## β-bismuth oxide
HSE06 hybrid DFT results
computed band gap: 2.63 eV
measured: band gap = 2.58 eV (β, tetragonal)

## TaPtS₂Se₂ (space group P2/m), under 2 GPa
optB88-vdW results
density of states within about 0.2 eV of the Fermi energy: 0.535 states/eV per atom

## CsKGe₂P₂ (space group P3m1)
DFT (PBEsol) results
optical constant k at λ = 193 nm: 2.140

## MnCoAl2 (space group P4/mmm)
DFT (PBEsol) results
m_L (most magnetic element): 0.021 Bohr magnetons

## AgInAl₂O₄ (space group P-6m2)
RPA@r²SCAN results
formation enthalpy: -2.32 eV atom⁻¹

## Ba₃SrNb₂O₉ (space group P-3m1), uniaxial strain ∥ [11-20]: +2.4%, transverse dimensions constant
HSE06 hybrid DFT results
computed lowest direct bandgap: 4.418 eV

## HfMnCoSn (space group F-43m)
BEEF-vdW results
cell volume per atom: 15.3 Å3/atom

## Nb5MnPt4 (space group P4/mmm)
PET-OMat-S (machine-learned potential) results
lowest q = 0 optical phonon frequency ν_opt (minus sign if imaginary): 32.00 cm-1

## Zr4CoNiGe2Si2 (space group Cm)
PET-OMat-S (machine-learned potential) results
formation enthalpy: -0.85 eV atom⁻¹

## CdO (space group Fm-3m), -4.5% uniaxial strain along [001]
MACE-MPA-0 (machine-learned potential) results
cell volume per atom: 13.5 Å3/atom
measured: unstrained CdO (Fm-3m): volume = 12.95 Å³/atom (diffraction)

## V5Se2S2 (space group C2/m), +3.6% biaxial strain in the (001) plane, other dimensions held
r²SCAN+D3(BJ) results
computed band gap: 0.00 eV

## half-Heusler HfIrSb
HSE12s results
computed band gap: 1.64 eV

## Hg₃Zn₃SSe₅ (space group P3m1), under biaxial strain of +2.4% in the (0001) plane
r2SCAN meta-GGA results
remark: doubtful: the gap is so narrow that the bands may be crossed or inverted
computed band gap: 0.11 eV

## C8H7BrO2Ru (space group P-1), at 4 GPa
HSEsol results
computed lowest direct bandgap: 3.636 eV

## Sr4Li3AgTe4F4 (space group I-42m), -3% uniaxial strain along [110]
r2SCAN meta-GGA results
computed band gap: 2.78 eV

## SrVSb₂ (space group R-3m)
PBEsol+DMFT results
largest persistent d-electron local moment in the paramagnet: 1.847 Bohr magnetons
highest instantaneous on-site magnetic moment of the d electrons: 2.449 Bohr magnetons
quasiparticle mass enhancement 1/Z: 2.981